Calculated properties

When La2VMnS6 (Fm-3m) is calculated with PBEsol (remark: not the ground state), the cell volume per atom is 19.2 A^3/atom.

When Ru2PtAgAl (I4mm) is calculated with MS2, the cell volume per atom is 14.3 A^3/atom.

When rock-salt PbSe (Fm-3m) (-1% biaxial strain in the (111) plane) is calculated with GFN1-xTB (tight binding), the cell volume per atom is 25.8 A^3/atom. Experiment gives unstrained PbSe (Fm-3m) a volume of 28.71 Å³/atom (diffraction).

We ran PBE on Ni3Pd3Sn2 (Pm) and found that its cell volume per atom is 14.8 A^3/atom.

When ZrNbC2 (R-3m) is calculated with PET-OMAD-S (machine-learned potential), the cell volume per atom is 11.8 A^3/atom.

We ran PBE+D3(BJ) on Hf2ZrTaSe8 (P2/m) and found that its cell volume per atom is 23.3 A^3/atom.

When Ti2PtCu (P4/mmm) is calculated with PBEsol, the cell volume per atom is 14.7 A^3/atom.

When InGa2AlO6 (R3) (-0.5% uniaxial strain along [1-100]) is calculated with PBEsol, the cell volume per atom is 10.1 A^3/atom.

When Mg2SSe (P-4m2) is calculated with vdW-DF2, the cell volume per atom is 26.2 A^3/atom.

We ran MACE-MPA-0 (machine-learned potential) on MnFeNi (Imm2) (-2.4% (001) biaxial strain) and found that its cell volume per atom is 10.9 A^3/atom.

We ran PBE on α-CsPbBr3 (+1% (111) biaxial strain) and found that its cell volume per atom is 43.6 A^3/atom. Experiment gives unstrained CsPbBr3 (Pm-3m) a volume of 40.45 Å³/atom (diffraction).

When InAl4N5 (R-3m) (-0.75% (0001) biaxial strain) is calculated with SevenNet-l3i5 (machine-learned potential), the cell volume per atom is 9.2 A^3/atom.

We ran SevenNet-l3i5 (machine-learned potential) on PtPdSi (P-62m) (-1.5% (0001) biaxial strain) and found that its cell volume per atom is 14.7 A^3/atom.

We ran PBEsol on Ti6SeS5 (P-6m2) (+0.75% biaxial strain in the (0001) plane) and found that its cell volume per atom is 14.8 A^3/atom.

When MnCoNi6 (P4/mmm) is calculated with MACE-MPA-0 (machine-learned potential), the cell volume per atom is 11.2 A^3/atom.

We ran EAM (force field) on AuPd3 (R-3m) and found that its cell volume per atom is 15.3 A^3/atom.

We ran WC on In4P2NSb (R3m) (-0.5% biaxial strain in the (0001) plane) and found that its cell volume per atom is 25.1 A^3/atom.

We ran r2SCAN on TiGeO4 (P-421m) and found that its cell volume per atom is 9.9 A^3/atom.

We ran PBE+U on K2Na4Ni2O5 (P4_2/mnm) and found that its cell volume per atom is 16.2 A^3/atom.

When TiO2 (P3_121) (uniaxial strain ε = -0.8% along [1-100]) is calculated with GFN1-xTB (tight binding), the cell volume per atom is 17.0 A^3/atom. As measured, unstrained TiO2 (P42/mnm) has a volume of 10.39 Å³/atom (diffraction).

When TaSi3C4 (P3m1) (uniaxial strain ε = +1.5% along [11-20]) is calculated with r2SCAN, the cell volume per atom is 11.4 A^3/atom.

We ran PBEsol on Cd6P3As (R-3m) and found that its cell volume per atom is 23.6 A^3/atom.

We ran MACE-MPA-0 (machine-learned potential) on LiAgClBr (P4/mmm) (+2.4% (100) biaxial strain) and found that its cell volume per atom is 22.7 A^3/atom.

When Ga4SbP4As (R3m) is calculated with LDA, the cell volume per atom is 22.1 A^3/atom.